Simulation summary

1. ordered In0.5Ga0.5AlO3 [R3], +1% equibiaxial strain in (0001): SevenNet-l3i5+D3(BJ) (machine-learned potential) strain energy per atom 2.780 meV/atom, average in-plane stress (tensile positive) 4.438 GPa
2. CuZrH<sub>6</sub> [R-3m]: BLYP near-Fermi-level density of states (DOS, window half-width ≈ 0.2 eV) 0.168 states/eV per atom
3. Al<sub>2</sub>PAs [P3m1]: revPBE+D3(BJ) directionally averaged hole effective mass (harmonic mean) 0.350 m_0
4. ScSbO<sub>4</sub> [I4<sub>1</sub>/amd]: LDA softest optical mode frequency at q = 0 (negative if unstable) 52.78 cm^-1
5. Ge3Si3N8 [Pm]: PBEsol atomic volume 11.4 A^3/atom
6. L12 Au<sub>3</sub>Pd [Pm-3m]: r2SCAN calculated E<sub>g</sub> 0.00 eV
7. YSc<sub>4</sub>N<sub>5</sub> [I4/m], biaxially strained by +1% in the (110) plane: PBEsol strain energy per atom 3.206 meV/atom, average in-plane stress (tensile positive) 4.262 GPa
8. L12-ordered Fe<sub>3</sub>Pt, uniaxial strain ∥ [001]: +2%: TPSS net magnetic moment μ 2.09 μ_B/atom [lab value: unstrained Fe0.75Pt0.25 (alloy, Fm-3m): saturation moment per atom 2.27 μB (experiment)]
9. HfZrN<sub>2</sub> [P-6m2], uniaxial strain ∥ [0001]: +2.4%: PET-MAD-S 1.6 (machine-learned potential) softest optical mode frequency at q = 0 (negative if unstable) 147.7 cm^-1
10. WSeTe, two-dimensional (2D) nanosheet, isotropic in-plane strain of -1.2%: PBE E<sub>vac</sub> − E<sub>VBM</sub> 4.71 eV
11. ScGa<sub>2</sub>In<sub>3</sub>N<sub>6</sub> [C2/m], uniaxial strain ∥ [001]: +2%: PBEsol electron effective mass 0.13 m_0
12. MnCoPt<sub>3</sub>Ni<sub>3</sub> [P-4m2]: PET-OMat-S (machine-learned potential) heat of formation -0.16 eV per atom